TiVC2 (P4/mmm) by r2SCAN => density 5.361 g/cc, average nearest-neighbor distance 2.108 Å, average distance between Ti and its 6 nearest neighbours 2.119 Å, average distance between V and its 6 nearest neighbours 2.119 Å
trigonal HfMoSe2Te2 (No. 156) by HSE06 => average DOS within approximately ±0.2 eV of the Fermi level 0.199 states/eV per atom
cubic NbCo5 (No. 216), at a pressure of 6 GPa by WC => net magnetization 0.9 μ_B/atom
cubic LiAg3O2 (No. 224) by MS-PBEl => average volume per atom 15 Å3/atom [experiment: LiAg3O2 (Ibam): volume 14.10 Å³/atom (diffraction)]